Simulation summary

Compound & Symmetry & System & experimental value & Method & Remark & Result \\
\hline
CoCu8 & I4/mmm & - & - & EAM (force field) & - & polycrystalline shear modulus in the Voigt-Reuss-Hill approximation 50.93 GPa; E_VRH 135.6 GPa; stiffness matrix element C11 222.6 GPa; stiffness matrix element C12 63.11 GPa; stiffness matrix element C13 116.8 GPa; stiffness matrix element C33 169.1 GPa \\
CsRb₂PO₄ & I4̄2m & - & - & SCAN & - & theoretical direct band gap 4.054 eV \\
Cr₄AgZnSe₈ & F4̄3m & - & - & LDA & - & density of states within about 0.4 eV of the Fermi energy 0.334 states/eV per atom; spin polarization near the Fermi level 69.98 %; largest atomic spin magnetic moment 2.730 μB \\
Cu3AgAl3 & P1 & P1 order with 42% unlike pairs & - & EAM (force field) & - & E_rel (reference: P1 ordering, 50% unlike pairs) 0.206 meV per atom \\
Sr₃Lu₂O₅Te & P4/mmm & - & - & SevenNet-l3i5 (machine-learned potential) & - & stiffness matrix element C44 22.10 GPa; Poisson's ratio (Voigt–Reuss–Hill average) 0.323; vL (polycrystal) 4.319 km s⁻¹; transverse sound velocity vt of the polycrystalline aggregate 2.209 km s⁻¹; elastic Debye temperature θD 275.4 K \\
MgSn2CdTe4 & P2/m & - & - & BEEF-vdW & - & B0 39 GPa \\
Ti2TaVGe2 & Immm & - & - & PBEsol & - & formation energy -0.60 eV per atom \\
MgY2Ni9 & R3m & +0.75% biaxial strain in the (10-10) plane & - & SevenNet-0 (machine-learned potential) & - & V/N 14.0 Å³ per atom \\
CuAlSTe & I2₁2₁2₁ & - & - & PBEsol & - & V/N 22.2 Å³ per atom \\
Ge₂N₂O & Cmc2₁ & - & volume = 13.68 Å³/atom (diffraction) & HSE06 & - & V/N 13.9 Å³ per atom \\
YP & Fm3̄m & - & - & PBEsol & without LO-TO splitting & ω_max(Γ) 256 1/cm \\
Ni₃Co₃Ga₂ & Pmmm & under biaxial strain of +1.2% in the (001) plane & - & HSE06 & doubtful: it relaxed to a cell whose proportions differ from the given one's by over 8% & theoretical Eg 0.00 eV \\